Compound; Space group; System; Functional; Computed band gap [eV]; observed
K4ZnSb2; R-3m, #166; -; AK13; 2.98; -
Ta2CrMn2Re; C2/m, #12; -; PBEsol; 0.00; -
CaCdC4N4S4; C2, #5; -; DSH; 5.64; -
Rh2PtAl3; P4/mmm, #123; -; HSEsol; 0.00; -
MgCu2SnTe4; P-42m, #111; -; r2SCAN; 0.00; -
K2Tl3InCl6; C2, #5; in the unit cell of K2Tl3InBr6; PBEsol; 2.82; -
TiCuGaAl; Pmmm, #47; -; HSE06; 0.00; -
Sr2Sb2O2S3; C2/m, #12; -2.4% biaxial strain parallel to (001); GW (G₀W₀@r2SCAN); 1.93; unstrained Sr2Sb2O2S3 (P21/c): band gap = 2.44 eV (powder, diffuse reflectance)